{"formula": "hexagonal PbSi4C7", "sg": "P-6", "case": "pressure: 2 GPa", "xc": "GFN1-xTB (tight binding)", "calculated Eg (direct) [eV]": 0.553}
{"formula": "rhombohedral TiMoN2", "sg": "R-3m", "xc": "DFT (r2SCAN)", "remark": "doubtful: it includes the strain energy of another functional's geometry", "formation energy from the elements [eV per atom]": -1.09}
{"formula": "LuAuGe", "sg": "P63mc", "case": "-0.5% uniaxial strain along [0001]", "xc": "DFT-PBEsol", "strain energy per atom [meV/atom]": 0.242, "stress along the uniaxial loading direction (positive for tension) [GPa]": -0.759}
{"formula": "monoclinic Sn2Ge3Si3", "sg": "Cm", "case": "+2.4% [100] uniaxial strain", "xc": "PET-MAD-S 1.6 (machine-learned potential)", "atomic volume [Å3/atom]": 24.9}
{"formula": "rhombohedral HfSiC2", "sg": "R3m", "case": "+0.5% [1-100] uniaxial strain", "xc": "DFT-PBE", "atomic volume [Å3/atom]": 13.3}
{"formula": "gamma-Si3N4", "sg": "Fd-3m", "case": "at 1.5 GPa", "xc": "HSE06@PBE", "calculated Eg (direct) [eV]": 4.785, "measured": "Si3N4 (cubic spinel, Fd-3m) at ambient pressure: band gap 4.8 eV (powder, soft X-ray absorption and emission spectroscopy)"}
{"formula": "monoclinic CTe3S", "sg": "Cm", "xc": "rev-vdW-DF2", "lattice constant a [Å]": 13.79, "unit-cell edge length b [Å]": 3.398, "lattice constant c [Å]": 10.57, "calculated density [g/cm³]": 5.881, "mean distance to the closest neighbouring atom [Å]": 2.371, "∠(a, c) of the conventional cell [deg]": 103.2}
{"formula": "wurtzite AlP", "sg": "P6_3mc", "case": "cell parameters taken from GaP", "xc": "GW (G₀W₀@PBE)", "calculated band gap [eV]": 2.81, "measured": "unstrained AlP (F-43m): band gap 2.45 eV (300 K)"}
{"formula": "monoclinic GaAlSe3", "sg": "C2/m", "case": "(001)-plane biaxial strain: +2%, cell clamped out of plane", "xc": "DFT-PBE", "calculated band gap [eV]": 0.00}
{"formula": "tetragonal Fe2CoNi2", "sg": "I4mm", "case": "-2.4% [001] uniaxial strain", "xc": "MEAM (force field)", "strain energy per atom [meV/atom]": 2.699, "stress along the uniaxial loading direction (positive for tension) [GPa]": -3.085}
{"formula": "hcp Al", "sg": "P6_3/mmc", "case": "hexagonal close-packed starting structure", "xc": "PBE+D3(BJ)-ATM", "atomic volume [Å3/atom]": 16.0, "measured": "Al (Fm-3m): volume 16.41 Å³/atom (diffraction)"}
{"formula": "Nb5Al2C3", "sg": "R-3m", "xc": "SevenNet-l3i5 (machine-learned potential)", "polycrystalline shear modulus in the Voigt-Reuss-Hill approximation [GPa]": 78.90, "VRH Young's modulus [GPa]": 207.2, "C11 [GPa]": 290.1, "C12 [GPa]": 128.6, "C13 [GPa]": 135.9, "C33 [GPa]": 277.5}
{"formula": "Hf2Sn2SSe7", "case": "2D sheet", "xc": "DFT-PBEsol", "mean distance to the closest neighbouring atom [Å]": 2.627, "thickness between the outermost atoms [Å]": 3.218, "lattice constant a [Å]": 7.378, "unit-cell edge length b [Å]": 13.21, "mean bond length between the Hf site and its 6 nearest neighbours [Å]": 2.659}
{"formula": "trigonal MgSiN2", "sg": "P3m1", "xc": "GW (G₀W₀@LDA)", "calculated Eg (direct) [eV]": 2.918, "measured": "MgSiN2 (Pna21): smallest direct gap 6.35 eV (film, optical transmittance)"}
{"formula": "L10 FeNi", "case": "-3% [110] uniaxial strain", "xc": "EAM (force field)", "strain energy per atom [meV/atom]": 6.268, "stress along the uniaxial loading direction (positive for tension) [GPa]": -6.188}
{"formula": "monoclinic InGaAl2P4", "sg": "Pm", "case": "shear strain of +6.75% between the [001] and [100] directions", "xc": "GW (G₀W₀@PBEsol)", "calculated band gap [eV]": 1.94}